CdIn4I6 (P4/mnc): calculated and measured properties

### Volume
| source | value | notes |
|---|---|---|
| r2SCAN | 37.46 Å³/atom | calculated |
| r2SCAN+rVV10 | 35.53 Å³/atom | calculated |
| HSEsol | 34.97 Å³/atom | calculated |
| lab | 36.39 Å³/atom | diffraction |